First-principles data

Task: estimate the optB88-vdW result for TaMoSe2Te2 in P3m1.
Answer: density of states within about 0.2 eV of the Fermi energy 0.508 states/eV per atom

Q: What does WC give for a sheet of ZnAl2Te4?
A: The density of states within about 0.2 eV of the Fermi energy is 0.205 states/eV per atom.

Task: estimate the GGA-PBE result for NbRu$_2$Co intermetallic in P4/mmm.
Answer: density of states within about 0.2 eV of the Fermi energy 1.149 states/eV per atom and mean Fermi speed 3.877 10⁵ m/s

In the lab, Co (Fm-3m) shows a Young's modulus of 199.7 GPa (β (fcc), 298 K) and a C11 of 225 GPa (298 K). In the lab, Co (P63/mmc) shows a shear modulus of 79 GPa.
Q: What does PW91 give for fcc cobalt metal?
A: The density of states within about 0.2 eV of the Fermi energy is 1.160 states/eV per atom, the mean Fermi speed is 3.787 10⁵ m/s, the spin polarisation near the Fermi level is -73.91 %, the isotropic shear modulus μ (Hill approximation) is 100.2 GPa, the Hill Young's modulus E$_H$ is 262.6 GPa and the c$_{11}$ is 302.0 GPa.

Task: estimate the RPBE result for AuCu$_6$ intermetallic in R$\bar{3}$m.
Answer: density of states within about 0.2 eV of the Fermi energy 0.303 states/eV per atom

Task: estimate the PW91 result for VW intermetallic in R$\bar{3}$m.
Answer: density of states within about 0.2 eV of the Fermi energy 1.115 states/eV per atom and mean Fermi speed 4.505 10⁵ m/s

Q: What does GGA-PBE give for Sc2TiAlO6 in P4/mmm?
A: The density of states within about 0.2 eV of the Fermi energy is 0.337 states/eV per atom.

Q: What does r²SCAN give for NbMn$_2$Al intermetallic in Fm$\bar{3}$m?
A: The density of states within about 0.2 eV of the Fermi energy is 0.565 states/eV per atom, the mean Fermi speed is 3.322 10⁵ m/s, the spin polarisation near the Fermi level is 27.79 % and the highest spin magnetic moment among all atomic sites is 2.751 μ_B.

Task: estimate the GGA-PBE result for B20 nickel monosilicide in P2$_1$3 (uniaxially strained by +1% along [001]).
Answer: density of states within about 0.2 eV of the Fermi energy 0.347 states/eV per atom, energy relative to the unstrained structure 0.289 meV per atom and uniaxial stress (tension positive) 0.848 GPa

Q: What does revPBE give for AgPbAs in P42/mmc (at 3 GPa) (remark: doubtful)?
A: The density of states within about 0.2 eV of the Fermi energy is 0.264 states/eV per atom.

Q: What does AM05 give for Co1 Ge1 Pt1 Si1 in Pmc2$_1$ (under uniaxial strain of -4.5% in the [100] direction, other dimensions fixed)?
A: The density of states within about 0.2 eV of the Fermi energy is 0.287 states/eV per atom.

Task: estimate the r²SCAN result for WMoC$_2$ (tungsten molybdenum carbide) in Pmm2 (uniaxially strained by +0.8% along [010]).
Answer: density of states within about 0.2 eV of the Fermi energy 0.173 states/eV per atom, mean Fermi speed 4.947 10⁵ m/s, energy relative to the unstrained structure 1.175 meV per atom and uniaxial stress (tension positive) 4.608 GPa

Q: What does optB88-vdW give for TaNbN$_2$ (tantalum niobium nitride) in Pmmn?
A: The density of states within about 0.2 eV of the Fermi energy is 0.430 states/eV per atom.

Q: What does GGA-PBEsol give for ZrTi3Si3Ge in Pm (-4.5% biaxial strain in the (001) plane, other dimensions held)?
A: The density of states within about 0.2 eV of the Fermi energy is 0.330 states/eV per atom and the average of the two in-plane principal stresses (tension taken as positive) is -20.17 GPa.

Q: What does DFT-LDA give for rock-salt ZrC in Fm-3m (+3% uniaxial strain along [001])?
A: The density of states within about 0.2 eV of the Fermi energy is 0.150 states/eV per atom, the mean Fermi speed is 5.500 10⁵ m/s, the energy relative to the unstrained structure is 15.41 meV per atom and the uniaxial stress (tension positive) is 12.68 GPa.

Task: estimate the GGA-PBE result for HfTaNbN$_3$ (hafnium tantalum niobium nitride) in I4mm.
Answer: density of states within about 0.2 eV of the Fermi energy 0.348 states/eV per atom

Task: estimate the GGA-PBEsol result for TaNbCo$_6$ intermetallic in P$\bar{6}$m2 (-1.2% isotropic strain within the (0001) plane).
Answer: density of states within about 0.2 eV of the Fermi energy 0.918 states/eV per atom, energy relative to the unstrained structure 6.074 meV per atom and average of the two in-plane principal stresses (tension taken as positive) -7.026 GPa

Q: What does GGA-PBE give for Pb$_2$SnNbO$_6$ (lead tin niobium oxide) in P4/mmm?
A: The density of states within about 0.2 eV of the Fermi energy is 0.276 states/eV per atom.

Task: estimate the PBE+U result for Nd$_2$NiO$_4$ (neodymium nickel oxide) in I4/mmm (at p = 9 GPa) (remark: not the ground state; doubtful).
Answer: density of states within about 0.2 eV of the Fermi energy 0.229 states/eV per atom and spin polarisation near the Fermi level -40.70 %

Task: estimate the r²SCAN result for La$_3$Sc intermetallic in Imm2 (uniaxially strained by -1.2% along [010]) (remark: doubtful: the average over energy may be far from the value at the Fermi level itself, and can even change the other way).
Answer: density of states within about 0.2 eV of the Fermi energy 1.651 states/eV per atom

Task: estimate the GGA-PBEsol result for Ge1 Ni2 Si1 in Pmn2$_1$ (-1% isotropic strain within the (010) plane).
Answer: density of states within about 0.2 eV of the Fermi energy 0.258 states/eV per atom, energy relative to the unstrained structure 2.147 meV per atom and average of the two in-plane principal stresses (tension taken as positive) -2.506 GPa

Q: What does GGA-PBEsol give for Li$_2$RhGa intermetallic in F$\bar{4}$3m (-1.5% isotropic strain within the (001) plane)?
A: The density of states within about 0.2 eV of the Fermi energy is 0.325 states/eV per atom, the mean Fermi speed is 7.780 10⁵ m/s and the average of the two in-plane principal stresses (tension taken as positive) is -1.462 GPa.

Task: estimate the AM05 result for CaIn$_2$Sn intermetallic in P4/mmm.
Answer: density of states within about 0.2 eV of the Fermi energy 0.455 states/eV per atom

Q: What does GGA-PBE give for Au5CuSn2 in Pmm2?
A: The density of states within about 0.2 eV of the Fermi energy is 0.295 states/eV per atom.